1. C20H16F8I4O4 (space group P-1): r2SCAN+SOC VB spin splitting 0.00 meV, spin-splitting coefficient α_VB 0.00 eV Å, spin-orbit-induced spin splitting in the conduction band 0.00 meV, linear spin-splitting coefficient of the conduction band 0.00 eV Å
2. Cu3Ag (space group P4/mmm): r²SCAN product of resistivity and electron mean free path along the least favourable axis 8.20 ×10⁻¹⁶ Ω m²
3. zircon-type YAsO4 (space group I41/amd): r²SCAN B_0 140 GPa [expt.: bulk modulus 142 GPa (zircon, powder, 300 K, high-pressure XRD)]
4. BaSr2As6 (space group Cmmm): r2SCAN+rVV10 450 nm reflectance 37 %, 550 nm reflectance 36 %, 633 nm reflectance 37 %, 650 nm reflectance 37 %
5. CdAt (space group P-3m1): r2SCAN shifted to the HSE06 gap+SOC n(0) 2.68, high-frequency dielectric constant 7.18, n at 589 nm 2.99, birefringence Δn at long wavelengths 0.252, birefringence value (Δn) at λ = 589 nm 0.304, threshold energy for direct absorption of 1 per micrometer 1.21 eV
6. SrYbH2Cl2 (space group P4mm): r²SCAN heat of formation -1.74 eV per atom
7. NaLiZn3O4 (space group Cm): r²SCAN electron effective mass 0.31 m_0
8. Ba2ZnThTe5 (space group Cmc21): r2SCAN+rVV10 average QTAIM charge of Ba 1.42 e, average QTAIM charge of Zn 0.53 e, average QTAIM charge of Th 2.04 e, average QTAIM charge of Te -1.08 e
9. Ba6Ag2N (space group P21/c): r²SCAN calculated bandgap energy 0.00 eV
10. FrMgAuS2 (space group Cmme): r2SCAN+rVV10 hole mass along the a-axis 0.23 m_0, hole effective mass along [001] 1.5 m_0, hole effective mass along the b axis 21 m_0
11. CdInF3 (space group C2/m): r2SCAN+rVV10 shifted to the HSE06 gap refractive index along the c axis at 589 nm 1.91, index of refraction for 589 nm light polarized perpendicular to the bc-plane 2.58, refractive index for 589 nm light polarised parallel to the b-axis 2.89
12. LaCuGaAl2 (space group Imm2): r²SCAN wavelength of the reflectance dip 470 nm, reflectivity at the dip 53 %
13. Cs2AgCdCl5 (space group Cmc2_1): r2SCAN+rVV10 n-type DOS effective mass 0.47 m_0, conduction-band effective DOS at 300 K 8.2e+18 per cm³, energy difference between the first and second conduction bands 0.49 eV, effective mass of holes 4.7 m_0, density of states effective mass of holes 5.7 m_0, effective density of states at the valence band edge at 300 K 3.4e+20 per cm³
14. Sc3SnN (space group Cmmm): r²SCAN D(E_F) 0.48 per eV per atom
15. Mg2ZnSeS2 (space group Cmc21): r²SCAN B/G 2.68, longitudinal sound velocity 5.42 km/s, transverse acoustic velocity 2.70 km/s, Debye sound velocity v_D 3.03 km/s, θ_D 319 K, minimum lattice thermal conductivity κ_min 0.75 W/m-K
16. SrAg2TeSe (space group P3m1): r²SCAN bandgap (r2SCAN, SOC not included) 0.84 eV
17. La3Bi2S (space group P-3m1): r2SCAN+rVV10 D(E_F) 0.38 per eV per atom
18. YMnC2 (space group Amm2): r²SCAN volume-specific absorption cross-section σ_abs/V of a small sphere in H₂O (400–700 nm) 15 μm²/μm³, volume-specific absorption cross-section σ_abs/V of a small sphere in H₂O (700–1350 nm) 4.5 μm²/μm³
19. Ra3U4O12 (space group C2/m): r2SCAN+U calculated bandgap energy 1.28 eV
20. TiPd12Au3 (space group P4/mmm): r²SCAN calculated bandgap energy 0.00 eV
21. NaBiMnSe3 (space group P2_1/m): r2SCAN+rVV10 heat of formation -0.82 eV per atom
22. Zr2PtGe (space group P2_1/m): r²SCAN density of states at the Fermi level with spin-orbit coupling 0.66 per eV per atom
23. PtC4O2N2H10Cl2 (space group P-1): r2SCAN+rVV10 minimum H–O interatomic distance 0.99 Å, minimum H–C interatomic distance 1.09 Å, minimum N–C interatomic distance 1.28 Å, minimum N–Pt interatomic distance 1.99 Å, minimum H–Cl interatomic distance 2.14 Å
24. Ni5P (space group C2/m): r²SCAN heat of formation -0.23 eV per atom
25. La2MgAu4Zn3 (space group P-4m2): r²SCAN La-site V_zz 4.92 ×10²¹ V/m², asymmetry parameter η of the La EFG tensor 0.02, magnitude of the La quadrupole coupling constant 24.5 MHz, highest La NQR frequency 5.25 MHz, Mg-site V_zz -0.66 ×10²¹ V/m², asymmetry parameter η of the Mg EFG tensor 0.00
26. BaYMnO4 (space group Pnma): r2SCAN+U hole effective mass along the b axis 0.83 m_0
27. Sr3YFe2O8 (space group Cm): r2SCAN+U volume 13.1 A^3/atom
28. HgPdP2O7 (space group C2/c): r²SCAN hole effective mass along [001] 2.3 m_0, hole effective mass along the b axis 34 m_0, effective mass of holes normal to the (100) plane 39 m_0
29. RbLiThSe3 (space group Cmcm): r2SCAN+SOC VB spin splitting 0.00 meV, spin-splitting coefficient α_VB 0.00 eV Å, spin-orbit-induced spin splitting in the conduction band 0.00 meV, linear spin-splitting coefficient of the conduction band 0.00 eV Å
30. Ni6ZnAl (space group P-6m2): r²SCAN 450 nm reflectance 60 %, 550 nm reflectance 66 %, 633 nm reflectance 68 %, 650 nm reflectance 68 %
31. YIrO5 (space group C2/c): r²SCAN D(E_F) 0.43 per eV per atom
32. SrFe2PN (space group Cmcm): r²SCAN log-log slope of magnetic moment versus volume 0.77, bulk modulus B 107 GPa